First-principles data

## Hg$_{2}$WO$_{4}$ (space group Pc)
r²SCAN+U results
E$_{f}$: -1.4 eV atom⁻¹
measured: Hg2WO4 (phase not stated): formation enthalpy -958 kJ/mol (298 K)

## LaFeO4 (space group Cmc21)
DFT (PBE) results
magnetic moment: 0.0 Bohr magnetons per atom

## YMnI (space group P-3m1), double counting: following, kelvin: 600
PBEsol+DMFT at 600 K results
minimum of the magnetic-ion character at the VBM and at the CBM (DMFT, 0 if gapless or if the gap is set by a wide band): 0.0 %

## CaBiI$_{3}$ (space group C2/m)
r²SCAN+rVV10 results
E$_{f}$: -1.2 eV atom⁻¹

## Cs$_{2}$AuVS$_{4}$ (space group Fddd)
r²SCAN+rVV10 results
density: 4.47 g/cm3
ΔE vs. competing phases: 7 meV atom⁻¹
energy of cohesion: 3.94 eV atom⁻¹

## Rb$_{2}$CaO$_{2}$ (space group Ibam)
r²SCAN+rVV10 results
E$_{f}$: -1.9 eV atom⁻¹

## Mg$_{2}$GeO$_{4}$ (space group Fd-3m)
an optimally tuned hybrid (PBE-based) results
tuned short-range exact-exchange admixture: 31.7 %
Wannier function spread (tuning orbital): 0.86 Å²

## Y$_{2}$RuIrGa$_{2}$ (space group P2$_{1}$/m)
DFT (PBE) results
bulk modulus B$_{0}$: 115 GPa

## CsZr$_{2}$Se$_{6}$ (space group Immm)
DFT (PBEsol) results
atomic volume: 26 Å³ per atom

## TlRuO$_{3}$ (space group R-3c)
DFT (r2SCAN) results
atomic volume: 17 Å³ per atom

## MgSnF$_{6}$ (space group Fm-3m)
r²SCAN+rVV10 results
magnetic moment: 0.0 Bohr magnetons per atom

## mohite (Cu$_{2}$SnS$_{3}$)
DFT (r2SCAN) results
gravimetric O$_{2}$ uptake in the first step: 1.6 %

## Be$_{2}$TiO$_{4}$ (space group R-3)
hybrid DFT (HSE06) results
computed minimum direct energy gap: 5.71 eV
density: 3.16 g/cm3
ΔE vs. competing phases: 81 meV atom⁻¹

## KClF$_{2}$ (space group P4/mmm)
hybrid DFT (HSE06) results
computed electronic band gap: 4.2 eV

## Zr$_{2}$Ti$_{3}$GaSn$_{3}$ (space group P6$_{3}$/mcm)
DFT (r2SCAN) results
magnetic moment: 0.0 Bohr magnetons per atom

## LaCoO$_{3}$ (space group P-1)
r²SCANh results
electronic band gap (r2SCANh hybrid meta-GGA): 1.77 eV
difference between the direct and fundamental band gaps (r2SCANh): 0.16 eV
measured: LaCoO3 (perovskite, R-3c): band gap 0.5 eV (low-spin state, t2g to eg gap)

## P$_{4}$S$_{3}$Br$_{2}$ (space group P2$_{1}$/m)
r²SCAN+D4 results
E$_{f}$: -0.2 eV atom⁻¹

## CeRhPt$_{2}$ (space group P-3m1)
DFT (r2SCAN) results
atomic volume: 17 Å³ per atom

## pseudobrookite-type MgTi$_{2}$O$_{5}$
DD-r²SCANH results
bandgap difference (lowest direct − fundamental, DD-r2SCANH): 0.05 eV

## beta-MgPd$_{3}$ (space group Pm-3m), compare: elements
RPBE results
volume calculated with the RPBE functional: 16.12 Å³ per atom
energy of formation E$_{f}$ at the RPBE level: -0.467 eV atom⁻¹

## Ce-Co-Al compound CeCo3Al6 (space group Pmma, No. 51)
DFT (r2SCAN) results
magnetic moment: 0.1 Bohr magnetons per atom

## ordered Ba$_{0.5}$Ca$_{0.5}$CO$_{3}$ (space group P2$_{1}$/m)
DFT (PBE) results
atomic volume: 14 Å³ per atom
measured: volume 13.32 Å³/atom (diffraction)

## PCl$_{9}$ (space group C2)
r²SCAN+rVV10 results
atomic volume: 30 Å³ per atom

## LiEuCl$_{3}$ (space group Cmcm)
DFT (r2SCAN) results
density: 3.98 g/cm3
ΔE vs. competing phases: 10 meV atom⁻¹
energy of cohesion: 4.00 eV atom⁻¹

## cubic K2SiF6 (space group Fm-3m)
r²SCAN0 results
computed electronic band gap: 11.4 eV
measured: optical gap 9.6 eV (powder, 7.3 K, exciton peak in synchrotron VUV luminescence excitation spectrum)

## SmCuS$_{2}$ (space group P2$_{1}$/c)
r²SCAN+rVV10 results
G-modulus: 46 GPa
Young's modulus (Y): 117 GPa

## AgMg(SO$_{4}$)$_{2}$ (space group C2/m)
DFT (r2SCAN) results
max. atomic moment: 0.46 Bohr magnetons
μ$_{0M}$: 0.00 T
energy gain of the FM state over the most stable alternative spin configuration: -14 meV per magnetic atom

## Fe6PtGa (space group Fm-3m)
DFT (r2SCAN) results
atomic volume: 13 Å³ per atom

## TaOF$_{3}$ (space group I-4)
DFT (r2SCAN) results
density: 6.19 g/cm3
ΔE vs. competing phases: 49 meV atom⁻¹
energy of cohesion: 6.06 eV atom⁻¹

## MgAc$_{2}$ZrO$_{6}$ (space group C2/m)
DFT (r2SCAN) results
atomic volume: 14 Å³ per atom

## Li$_{3}$MnO$_{4}$ (space group Pmn2$_{1}$)
DFT (r2SCAN) results
density: 2.81 g/cm3
ΔE vs. competing phases: 2 meV atom⁻¹
energy of cohesion: 4.49 eV atom⁻¹

## Fe$_{7}$Co$_{9}$ (space group Pm-3m)
DFT (r2SCAN) results
atomic volume: 11 Å³ per atom